DFT-LDA predicts that AuAgO2 (space group R-3m) has a cell volume per atom of 14.6 A^3/atom.
DFT (PBEsol) gives Nb4Ge2BC (space group No. 149) a cell volume per atom of 14.3 A^3/atom.
SOGGA predicts that TiV2CrN4 (space group No. 74) (ordered, space group Imma, 46% unlike pairs) (remark: doubtful: it includes the strain energy of another functional's geometry) has an E − E(P2/m ordering) of 0.536 meV atom⁻¹.
hybrid DFT (HSE06) gives Zr2VNiGe2 (space group P-4m2) (remark: doubtful: it includes the strain energy of another functional's geometry) an enthalpy of formation of -0.75 eV per atom.
DD-RSH-CAM predicts that Ga2Al4P5As (space group No. 156) (-4.5% equibiaxial strain in (0001), other strain components zero) has a calculated direct gap Eg,dir of 2.845 eV and a median of the energy distribution of optical transitions of 5.817 eV.
DFT (r2SCAN) predicts that wurtzite ZnS (space group No. 186) has an electron band mass of 0.20 m_e. As measured, it has an electron mass of 0.28 m_e (experimental value quoted from Madelung's 1992 compilation).
SevenNet-0 (machine-learned potential) gives ilmenite LiNbO3 a cell volume per atom of 11.7 A^3/atom. When LiNbO3 (R-3) is measured, the volume is 11.26 Å³/atom (diffraction).
MACE-MPA-0 (machine-learned potential) gives Pd2BiTe (space group No. 187) (+1.2% uniaxial deformation along [1-100]) a strain energy of 0.569 meV atom⁻¹ and a stress along the uniaxial loading direction (positive for tension) of 0.673 GPa.
DFT (r2SCAN) predicts that Ti6RhPd (space group No. 200) (same cell size and shape as V6RhPd) has a calculated bandgap energy of 0.00 eV.
DFT (r2SCAN) gives SrAl2PtO6 (space group No. 148) an orientationally averaged effective hole mass (harmonic average) of 2.302 m_e and a median of the energy distribution of optical transitions of 8.055 eV.
DFT (r2SCAN) predicts that Cu3IrGa8 (space group No. 221) has an enthalpy of formation of -0.18 eV per atom.
DFT (r2SCAN) predicts that Cs2SiH6 (space group No. 225) (-1% uniaxial deformation along [001]) (remark: doubtful: two programs disagree under PBEsol) has an orientationally averaged effective hole mass (harmonic average) of 1.992 m_e.
DFT (PBEsol) predicts that Nb6Fe7 (space group No. 166) (at 8 GPa) has a net magnetic moment μ of 0.44 μB/atom.
DFT (PBEsol) gives ThCu2P2 (space group No. 164) an elastic tensor component C11 of 219.5 GPa, an elastic tensor component C12 of 63.96 GPa, an elastic tensor component C13 of 83.31 GPa, an elastic tensor component C33 of 231.4 GPa and an elastic tensor component C44 of 1.03 GPa.
DFT (PBEsol) gives GdCdAsO (space group P4/nmm) (on the lattice of GdZnAsO) an average distance from each atom to its closest neighbor of 2.481 Å and an average nearest-neighbor distance at the 8-coordinate Cd site of 2.744 Å.
DFT (PBEsol) gives MnReIr8 (space group No. 83) (collinear up-up-down state) an average distance from each atom to its closest neighbor of 2.674 Å.
DD-RSH-CAM predicts that CsKTeF6 (space group No. 149) has a calculated direct gap Eg,dir of 8.460 eV and a median of the energy distribution of optical transitions of 15.82 eV.
DFT (PBEsol) gives BaCd3O4 (space group No. 65) an enthalpy of formation of -1.29 eV per atom.
hybrid DFT (HSE06) gives Pb2GeSiP4 (space group No. 82) a calculated bandgap energy of 0.36 eV.
hybrid DFT (HSE06) gives Cs6OSe2 (space group No. 164) (at 0.5 GPa) an onset of the high-absorption region (α ≥ 10/μm) of 3.603 eV, a 589 nm reflectivity of 12.26 %, a refractive index n (λ = 589 nm) of 2.078, a k (589 nm) of 0.000, a refractive index n (λ = 193 nm) of 1.517 and a k (193 nm) of 1.086.
DFT (r2SCAN) gives WIr4 (space group No. 87) (same cell size and shape as WAu4) a density of electronic states g(E) within roughly 0.2 eV on either side of the Fermi level of 0.973 states/eV per atom.
DFT (PBEsol) predicts that Ga2B2As3Sb (space group No. 156) has a density of electronic states g(E) within roughly 0.2 eV on either side of the Fermi level of 0.215 states/eV per atom.
PET-OMat-S+D3(BJ) (machine-learned potential) gives Cs2SCl2Br4 (space group I4/mmm) (remark: without LO-TO splitting) a top zone-centre optical mode of 310 cm^-1.
DFT (PBEsol) gives NaAgZnSnS4 (space group No. 82) (+3% equibiaxial strain in (100), other strain components zero) a strain energy of 13.20 meV atom⁻¹ and an avg. in-plane stress (+ = tension) of 2.986 GPa.
SevenNet-0 (machine-learned potential) predicts that PuIn3 (space group No. 123) (remark: not the ground state) has a cell volume per atom of 25.5 A^3/atom.
PET-OMat-S (machine-learned potential) predicts that CoAu6 (space group No. 166) has a softest optical mode frequency at q = 0 (negative if unstable) of 10.69 cm^-1.
PET-OMat-S (machine-learned potential) predicts that Pd6Si (space group No. 123) has a G_Hill of 46.68 GPa, a Hill-averaged Young's modulus of 127.3 GPa, an elastic tensor component C11 of 195.8 GPa, an elastic tensor component C12 of 142.3 GPa, an elastic tensor component C13 of 129.1 GPa and an elastic tensor component C33 of 208.2 GPa.
DFT (r2SCAN) predicts that Cu2B2S3Se (space group Pc) (-3% uniaxial strain along [100]) has a median of the energy distribution of optical transitions of 5.712 eV, a strain energy of 7.198 meV atom⁻¹ and a stress along the uniaxial loading direction (positive for tension) of -5.032 GPa.
DFT (r2SCAN) predicts that SrInCuS2Se (space group Cmcm) has an electron band mass of 0.22 m_e.
WC predicts that CdMnAu2 (space group No. 225) has an enthalpy of formation of -0.05 eV per atom.
hybrid DFT (HSE06) gives KCd2Mg2As3 (space group No. 166) a calculated bandgap energy of 0.52 eV.
PBEsol+DMFT gives Cs2NaVI6 (space group P-3m1) a highest long-lived on-site d-electron moment in the paramagnetic (PM) phase of 2.181 Bohr magnetons and a largest instantaneous d-shell magnetic moment of 2.433 Bohr magnetons.